Simulation summary

Formula  Symmetry  System  Theory  Remark  Result  experiment
Y2PbO  No. 129  -  r2SCAN  -  E_f -2.04 eV/atom  -
Ta3Sn  No. 223  no spin  r2SCAN  -  atomic volume 18.5 A^3/atom  Ta3Sn (Pm-3n): volume 18.36 Å³/atom (diffraction)
Nb6Zn7  No. 166  (01-18) slab  r2SCAN  -  surface energy per unit area 2.23 J m-2  -
Ta11V4  No. 136  neon at an interstitial site  r2SCAN  with a doubt in its output  binding energy (BE) of one additional Ne atom -6.59 eV  -
MgGa2SnAs4  I-4  -  r²SCAN+rVV10  -  E_f -0.40 eV/atom  -
Ga2SnTe  No. 122  -  HSE06  -  theoretical band-gap energy 0.60 eV  -
Ta2W5  R-3m  (11-20) surface  r2SCAN  -  surface energy per unit area 3.36 J m-2  -
ordered Mg0.25Hg0.75Te  No. 215  (100) slab  r²SCAN+rVV10  may be polar  surface energy per unit area 1.05 J m-2  -
Ca2HgZnS4  I-42m  (101) surface  r2SCAN  may be polar  surface energy per unit area 0.82 J m-2  -
Y2Rh2Al  No. 71  -  r²SCAN, from the Fermi surface  -  average unscreened plasma frequency 3.64 eV  -
ordered Mg0.25Hg0.25Zn0.5Se  No. 121  -  HSEsol  -  atomic volume 24.6 A^3/atom  -
Ti5Sn2N3  No. 166  -  r2SCAN  -  shear modulus of elasticity 87 GPa; Young's modulus 223 GPa  -